Calculated properties

Task: estimate the r2SCAN+rVV10 result for Nb3Br8 [P-3m1].
Answer: mean electron effective mass 6.00 electron masses

Q: What does r²SCAN give for MgZn₂Al₃ [Immm]?
A: The resistivity times mean free path along worst axis is 13.9 ×10⁻¹⁶ Ω m².

Task: estimate the r²SCAN result for La₂PdZn₃Ge₄ [P4̄m2].
Answer: formation energy -0.62 eV per atom

Task: estimate the r²SCAN result for Sc₅Ir₆In [Immm].
Answer: mean Bader charge (Sc) 1.64 e, mean Bader charge (Ir) -1.48 e and mean Bader charge (In) 0.70 e

In the lab, BaCa4Cu2N4 (P4/ncc) shows a volume of 19.39 Å³/atom (diffraction).
Q: What does r²SCAN give for BaCa₄Cu₂N₄ [P4/ncc]?
A: The volume is 19.1 Å³ per atom.

Task: estimate the r2SCAN+U result for Ba2La3Cu2CmO10 [Amm2].
Answer: sizes of spin moments (with spin-orbit coupling, Cu) 0.62 μB, sizes of spin moments (with spin-orbit coupling, Cm) 6.15 μB and net spin moment (with spin-orbit coupling) 4.84 μB per formula unit

Task: estimate the r²SCAN result for MoMnRh₆ [P4/mmm].
Answer: log moment slope with log volume 0.54 and hydrostatic bulk modulus 254 GPa

Task: estimate the r²SCAN result for TaRhPt2 [Amm2].
Answer: states at the Fermi level per eV per atom of its element (Ta 5d) 0.27, states at the Fermi level per eV per atom of its element (Rh 4d) 0.43 and states at the Fermi level per eV per atom of its element (Pt 5d) 0.17